DFT results

* Cl<sub>3</sub>I<sub>3</sub>Sb<sub>2</sub> (space group P31m): PBE+D3(BJ) mean electronic relative permittivity 5.810, long-wavelength refractive index (mean over directions) 2.410, birefringence (extraordinary less ordinary index) -0.469
* MgTiO3, (0001) film, about 9 Å thick, with Ge for the outermost Ti: LAK ionization potential 7.63 eV
* Al<sub>2</sub>CoRu (space group R-3m): LDA+SOC density of states within about 0.4 eV of the Fermi level 0.687 states/eV per atom
* TaNb (space group Cmme), (010) surface, 7.0 Å film: SevenNet-0 (machine-learned potential) surface energy 2.43 J/m²
* alpha-W, (111)-oriented surface, 7.3 Å film: PET-MAD-S 1.6 (machine-learned potential) surface energy 4.05 J/m² [observed: W (Im-3m): mean surface energy 2.9 J/m² (crystal-vapour)]
* In<sub>6</sub>S<sub>7</sub> (space group P2<sub>1</sub>/m): r²SCAN calculated band gap 0.26 eV [observed: band gap 0.64 eV (single crystal, electrical conductivity and Hall coefficient against temperature)]
* SnGe2SeTe2 (space group P3m1), (010) surface, 4.2 Å film: PBE ionization potential 4.74 eV
* OSn (space group Pmn2<sub>1</sub>), free-standing 2D crystal, 1 layer: LDA cleavage energy 0.30 J/m²